Simulation summary

According to PET-OMat-S (machine-learned potential), Li2CuBi (space group Fm-3m) has a volume per atom of 17.2 Å^3/atom.
According to LDA, AuKS<sub>5</sub> (space group Ibam, #72) (remark: doubtful: it relaxed to a cell whose proportions differ from the given one's by over 8%) has a volume per atom of 22.3 Å^3/atom. Experiment gives it a volume of 24.59 Å³/atom (diffraction).
According to PET-OMAD-S (machine-learned potential), CHfNTa (space group P3m1, #156) (P3m1 order with 25% unlike pairs) has a volume per atom of 11.6 Å^3/atom.
At the PBEsol level, Si<sub>6</sub>TaW<sub>2</sub> (space group C2/m, #12) shows a volume per atom of 13.8 Å^3/atom.
At the PBEsol level, Cu<sub>3</sub>Sb<sub>2</sub> (space group Pn-3m, #224) shows a volume per atom of 20.5 Å^3/atom.
According to PBE+D3(BJ), 3R-InSe (+0.8% uniaxial strain along [11-20]) has a volume per atom of 29.4 Å^3/atom.
According to PBE, CoFeNi (space group P2/m, #10) (+1.6% uniaxial strain along [001]) has a volume per atom of 11.3 Å^3/atom.
According to r²SCAN, LaO<sub>4</sub>Ta (space group P2/c, #13) has a volume per atom of 13.8 Å^3/atom. Experimentally, LaO4Ta (Cmc21) has a volume of 13.70 Å³/atom (diffraction).
At the GFN1-xTB (tight binding) level, SiSn (space group Pm-3m, #221) shows a volume per atom of 17.2 Å^3/atom.
At the PET-OMat-S (machine-learned potential) level, CHfN<sub>5</sub>Nb<sub>5</sub> (space group P3m1, #156) (at 8 GPa) shows a volume per atom of 11.0 Å^3/atom.
At the BLYP level, C<sub>2</sub>ScW (space group P6<sub>3</sub>/mmc, #194) shows a volume per atom of 11.6 Å^3/atom.
At the PBE+U level, K4V5O12 (space group P-3m1) shows a volume per atom of 12.5 Å^3/atom.